Simulation summary

[PET-MAD-S 1.6+D3(BJ) (machine-learned potential)] Bi2Sb4Se6Te3 in C2/m: formation energy = -0.26 eV per atom
[MS2] ScAlBr5Cl in P1 (remark: doubtful: it includes the strain energy of another functional's geometry): energy of mixing from ScAlCl6 and ScAlBr6 in the R-3 structure = 5.451 meV/atom
[r2SCAN+D3(BJ)] AgAu7 in Fm-3m: density of states within about 0.4 eV of the Fermi level = 0.270 states/eV per atom
[DFT-r2SCAN] rock-salt MgSe in Fm-3m, (001) surface, 10.9 Å film: ionization energy = 5.63 eV
[PET-OMat-S (machine-learned potential)] BN in P-6m2, neutral vacant boron site (site 1 of 2), 48-atom cell, B-rich (remark: doubtful: it includes the strain energy of another functional's geometry): formation energy = 9.63 eV
[DFT-PBE] CaCo2P2 in I4/mmm, neutral vacant calcium site, 25-atom cell: density of states within about 0.4 eV of the Fermi level = 0.634 states/eV per atom, spin polarisation near the Fermi level = 16.62 %, largest spin moment on one atom = 0.523 μB
[PBE+rVV10L] Pt, (001) face, 11.9 Å film: surface energy = 2.28 J/m²; vs observed: Pt (Fm-3m): mean surface energy 2.28 J/m² (at the melting point)
[HSE06@PBE] ordered Mg0.5Zn0.5O in P3m1, (11-20) face, 9.8 Å film: calculated smallest direct gap = 3.863 eV; vs observed: Mg0.5Zn0.5O (alloy, P63mc): band gap 4.5 eV (film)
[DFT-r2SCAN] ordered Hf0.5Zr0.5GeO4 in I-4, aluminum replacing germanium (site 2 of 2), 1 in 4: calculated widest gap near the Fermi level = 4.596 eV, calculated gap between filled and empty levels = 0.000 eV
[DFT-PBEsol] B2 RuAl in Pm-3m, cadmium replacing aluminum, 1 in 16: substitution energy = 2.89 eV
[DFT (LDA)] ordered In0.75Ga0.25Te0.5Se0.5 in P3m1, germanium replacing indium (next to 1 In and 3 Te), 1 in 12 (remark: doubtful: it includes the strain energy of another functional's geometry): substitution energy = 1.14 eV
[PBE+D4] AlGaO3 in R3c: calculated smallest direct gap = 4.324 eV; vs observed: AlGaO3 (alloy, R-3c): band gap 6.45 eV (film, XPS energy-loss onset)